orthorhombic SrO (No. 44) was studied in r2SCAN meta-GGA (remark: the magnetic order is undecided), where its net magnetic moment equals 0.01 μB/atom. Within r²SCAN+rVV10, rucklidgeite (PbBi2Te4) (R-3m) is found to have a net magnetic moment of 0.00 μB/atom. orthorhombic Ag₂HgSI₂ (No. 36) was studied in r2SCAN meta-GGA, where its net magnetic moment equals 0.00 μB/atom. Mn3FeSb4 (Cmce) was studied in r2SCAN meta-GGA, where its net magnetic moment equals 1.72 μB/atom. Within r2SCAN meta-GGA, FeCoNi (Imm2) is found to have a net magnetic moment of 1.77 μB/atom. Experimentally, Fe0.333Co0.333Ni0.333 (alloy, Fm-3m) has a saturation moment per atom of 1.702 μB (5 K, SQUID magnetometry). hexagonal Mg₃Au (No. 194) was studied in r2SCAN meta-GGA, where its net magnetic moment equals 0.00 μB/atom. hexagonal ScMn₆Ga₄Ge₂ (No. 191) was studied in r2SCAN meta-GGA, where its net magnetic moment equals 0.00 μB/atom. Within HSEsol, orthorhombic CuSbS₂ (No. 62) is found to have a net magnetic moment of 0.00 μB/atom.